Simulation summary

* Ta2Nb2CN3 in P-6m2, -0.8% biaxial strain in the (0001) plane: DFT (PBE) avg. in-plane stress (+ = tension) -3.495 GPa
* Hf₅Al₂C₃ in R3̄m, lattice fixed to that of Ti₅Al₂C₃: DFT (PBEsol) density of states within about 0.2 eV of the Fermi energy 0.303 states/eV per atom
* Ba₂SrMn₆O₁₅ in C2/m: PBE+U a 16.69 Å, cell parameter along the b axis 3.900 Å, c-axis lattice parameter 9.232 Å, conventional-cell β 103.7 °
* Bi2Sc2Se3Te3 in Cm, at 6 GPa: DFT-LDA calculated band gap 0.0 eV
* Cd4ZnO5 in R-3m, +1.6% biaxial strain in the (0001) plane, other dimensions held: DFT-LDA (remark: doubtful) density of states within about 0.2 eV of the Fermi energy 0.037 states/eV per atom
* Cd₆SSe₂Te₃ in P3m1: r2SCAN meta-GGA (remark: doubtful) c-axis lattice parameter 21.86 Å
* ScAu₂ in I4/mmm: revPBE lowest q = 0 optical phonon frequency ν_opt (minus sign if imaginary) 95.82 cm⁻¹
* rocksalt PbSe, +1.6% (001) biaxial strain: r2SCAN meta-GGA mh* (harmonic average over directions) 0.149 m₀, strain energy per atom 6.019 meV/atom, avg. in-plane stress (+ = tension) 1.995 GPa [experiment: unstrained PbSe (Fm-3m): hole mass = 0.34 m_e (weighted average)]
* ordered KCl₀.₅Br₀.₅ in R3̄m: PET-OMat-S (machine-learned potential) cell volume per atom 35 Å3/atom
* Pb₃SSe₂ in C2/m: DFT (PBEsol) (remark: doubtful: it relaxed to a cell whose proportions differ from the given one's by over 8%) cell volume per atom 27 Å3/atom
* TaVO₄ in P4̄2₁m, lattice fixed to that of TaNbO₄: PBE+U total magnetic moment per atom 0.3 μB/atom
* rutile-type CaBr2 in P42/mnm: PBE+D3(BJ) static dielectric constant 8
* rocksalt HfN, +2.4% equibiaxial strain in (001), other strain components zero: optB88-vdW lowest q = 0 optical phonon frequency ν_opt (minus sign if imaginary) 428.4 cm⁻¹
* YGaAl₂N₄ in P4̄2m, [001] axis strained uniaxially by +0.5%: PET-OMAD-S (machine-learned potential) cell volume per atom 12 Å3/atom
* LiVS₂ in C2/m: DFT (PBEsol) formation energy -1.2 eV atom⁻¹
* InGaAlAs3 in Cm, -0.5% uniaxial strain along [001]: DFT (PBEsol) me* 0.04 m₀
* RhNiCuAl₃ in P4mm: DFT (PBEsol) formation energy -0.7 eV atom⁻¹
* YAlO₃ in R3̄c: DFT (PBE) formation energy -3.3 eV atom⁻¹ [experiment: YAlO3 (perovskite, Pnma): formation enthalpy = -1813.4 kJ/mol (298 K)]
* SrPbTi₂O₆ in P4/mmm, pressure: 12 GPa: r2SCAN meta-GGA cell volume per atom 11 Å3/atom
* WTi₃N₄ in P3̄m1: PET-MAD-S 1.6 (machine-learned potential) elastic stiffness coefficient c44 211.4 GPa, Poisson's ratio from the Hill-averaged bulk and shear moduli 0.237, longitudinal sound speed in the polycrystalline material 8.086 km/s, polycrystalline shear wave velocity 4.747 km/s, Debye temperature from elastic constants 730.5 K
* Au2IBr in I41md: HSE06@PBE calculated band gap 2.5 eV
* wurtzite GaN in P63mc: Stillinger-Weber (force field) isotropic shear modulus μ (Hill approximation) 105.7 GPa, VRH Young's modulus 270.8 GPa, elastic stiffness coefficient c11 353.4 GPa, elastic stiffness coefficient c12 140.0 GPa, elastic stiffness coefficient c13 124.0 GPa, elastic stiffness coefficient c33 369.5 GPa [experiment: shear modulus = 118 GPa, Young's modulus = 308 GPa (single crystal), C11 = 374 GPa (wurtzite), C12 = 145 GPa (wurtzite, single crystal, bulk), C13 = 103.7 GPa (wurtzite, 0 K, antenna-transmission acoustic resonance), C33 = 398 GPa (single crystal, 300 K)]
* BiSb3Se2Te4, sheet, -0.8% uniaxial strain in its plane, at right angles to a shortest lattice vector: DFT (PBE) strain energy per atom 0.374 meV/atom, uniaxial stress (tension positive) -0.484 N/m
* cubic SrZrO3 in Pm-3m, at 5 GPa, started as Pmmm: rigid-ion Morse (force field) cell volume per atom 14 Å3/atom [experiment: SrZrO3 (Pnma) at ambient pressure: volume = 13.79 Å³/atom (diffraction)]